DFT results

NaH3Se2O6 [P21/c]
functional: DFT-r2SCAN
E_form: -1.08 eV per atom
measured: formation enthalpy = -1316.6 kJ/mol (single crystal, 298.15 K, solution/reaction calorimetry)

Ba2B10O17 [P-1], on the r2SCAN structure
functional: G₀W₀@PBE
computed smallest direct gap: 8.86 eV

spinel LiTi₂O₄
functional: rev-vdW-DF2
lattice parameter along the a axis: 8.392 angstrom
measured: a = 8.405 Å (spinel, 300 K)

double perovskite Cs2NaFeCl6 [Fm-3m]
functional: RPBE
spin moment at the Fe site: 3.91 μB
measured: ordered moment = 3.4 μB (for Fe, 1.5 K, neutron powder diffraction)

Bi₂MnTe₄ [R3̄m, #166]
functional: DFT-PBE
remark: without LO-TO splitting
highest-frequency Γ mode without LO–TO splitting: 145 cm-1

orthorhombic SmCrO₃
functional: rVV10
E_form: -2.98 eV per atom

Sr(N3)2 [Fddd]
functional: PBE+D3
mean atomic volume: 15.0 Å^3/atom

CdFe₂O₄ spinel ferrite
functional: vdW-DF2
remark: in its own antiferromagnetic order
net magnetic moment μ: 0.00 Bohr magnetons per atom